DFT results

Th2Mn2Ge2C (C2/m) | DFT (r2SCAN) | D$_{calc}$ 9.15 g/cm³ | energy relative to competing phases 17 meV atom⁻¹ | energy of cohesion 5.42 eV per atom | total DOS at the Fermi energy 0.37 per eV per atom
ZrTe$_{2}$Cl$_{5}$ (P$\bar{1}$) | r²SCAN+rVV10 | cell volume per atom 30 Å^3/atom
ScMgCu (P$\bar{6}$2m), NSP calculation | DFT (r2SCAN) | bulk modulus 73 GPa
CoAlO(AsO$_{4}$) (C2/c) | hybrid DFT (HSE06) | maximum atomic magnetic moment μ$_{max}$ 2.62 Bohr magnetons | volume magnetization μ$_{0M}$ 0.00 T | FM stabilisation energy against the most favourable competing order -2 meV per magnetic atom
Mn$_{2}$CrSbO$_{6}$ (R3) | DFT (r2SCAN) | cell volume per atom 11 Å^3/atom; vs expt.: Mn2CrSbO6 (P21/c): volume = 10.63 Å³/atom (300 K, diffraction)
NaScSnF$_{6}$ (C2/c) | DFT (r2SCAN) | cell volume per atom 16 Å^3/atom
Sr$_{4}$GeAs$_{4}$ (P$\bar{4}$3n) | DFT (r2SCAN) | ΔH$_{f}$ -1.2 eV per atom
Sc$_{3}$CuAu$_{2}$Al$_{3}$ (P$\bar{6}$2m) | DFT (r2SCAN) | ΔH$_{f}$ -0.7 eV per atom